phoenicochroite (basic lead chromate) by HSE06 => theoretical band gap 2.47 eV; vs lab value: Pb2CrO5 (C2/m): band gap 2.2 eV (film, spectral photoconductivity)
B2BaS4 in Cc, #9 by r2SCAN+rVV10 => theoretical band gap 2.92 eV